{"compound": "ZrS₃", "space_group": "P2₁/m", "measured": "a = 5.124, b = 3.624, c = 8.98 Å (diffraction, on the paper's own axes)", "method": "HSEsol", "cell parameter a [Å]": 5.100, "unit cell dimension b [Å]": 3.604, "c [Å]": 9.132, "crystallographic angle β [degrees]": 97.37}
{"compound": "cubic CsSnCl₃", "space_group": "Pm3̄m", "measured": "a = 5.589 Å (powder XRD)", "method": "rev-vdW-DF2", "cell parameter a [Å]": 5.553}
{"compound": "Ba₆BiB₃S₁₂", "space_group": "P2₁/c", "method": "HSE06 hybrid DFT", "cell parameter a [Å]": 13.009, "unit cell dimension b [Å]": 21.185, "c [Å]": 8.511, "crystallographic angle β [degrees]": 102.07}
{"compound": "hexagonal Ce₃Al", "measured": "a = 7, c = 5.42 Å (polycrystal, X-ray diffraction)", "method": "BEEF-vdW", "cell parameter a [Å]": 6.828, "c [Å]": 5.398}
{"compound": "D022 TiAl₃", "measured": "a = 3.846, c = 8.594 Å (D0_22)", "method": "RPBE", "cell parameter a [Å]": 3.874, "c [Å]": 8.679}
{"compound": "NaBO₂", "space_group": "R3̄c", "measured": "a = 11.925, c = 6.439 Å (X-ray diffraction)", "method": "HSE06 hybrid DFT", "cell parameter a [Å]": 11.883, "c [Å]": 6.495}
{"compound": "cubic spinel CdIn₂O₄", "measured": "a = 9.167 Å (spinel)", "method": "r2SCAN meta-GGA", "cell parameter a [Å]": 9.200}
{"compound": "ferroelectric LiTaO3", "space_group": "R3c", "measured": "a = 5.15, c = 13.756 Å (298 K, powder XRD)", "method": "RPBE", "cell parameter a [Å]": 5.248, "c [Å]": 14.044}
{"compound": "PbBiO₂Cl", "space_group": "Cmcm", "measured": "a = 5.627, b = 12.425, c = 5.575 Å (diffraction, on the paper's own axes)", "method": "revPBE", "cell parameter a [Å]": 5.777, "unit cell dimension b [Å]": 13.047, "c [Å]": 5.704}
{"compound": "wurtzite ZnS", "space_group": "P6₃mc", "measured": "a = 3.814, c = 6.258 Å (wurtzite, 298 K)", "method": "HSEsol", "cell parameter a [Å]": 3.791, "c [Å]": 6.209}
{"compound": "Be2(BO3)(OH)", "space_group": "Pbca", "measured": "a = 4.43, b = 9.776, c = 12.194 Å (diffraction, on the paper's own axes)", "method": "DFT (PBE)", "cell parameter a [Å]": 4.459, "unit cell dimension b [Å]": 9.946, "c [Å]": 12.282}
{"compound": "rock-salt YN", "space_group": "Fm3̄m", "measured": "a = 4.877 Å (NaCl type, 296 K)", "method": "HSE06+D3", "cell parameter a [Å]": 4.833}
{"compound": "Nd₂Te₃", "space_group": "Pnma", "measured": "a = 12.186, b = 4.387, c = 11.869 Å (153 K, diffraction, on the paper's own axes)", "method": "MS2", "cell parameter a [Å]": 12.265, "unit cell dimension b [Å]": 4.391, "c [Å]": 11.832}
{"compound": "LiZnP", "space_group": "F4̄3m", "measured": "a = 5.78 Å (antifluorite type)", "method": "HSE06 hybrid DFT", "cell parameter a [Å]": 5.734}
{"compound": "CsGeI₃", "space_group": "R3m", "measured": "a = 8.358, c = 10.61 Å (293 K, diffraction)", "method": "DFT (PBEsol)", "cell parameter a [Å]": 8.257, "c [Å]": 10.292}
{"compound": "Fe2P-type Pt₂Ge", "measured": "a = 6.68, c = 3.53 Å (Fe2P type)", "method": "optB88-vdW", "cell parameter a [Å]": 6.836, "c [Å]": 3.545}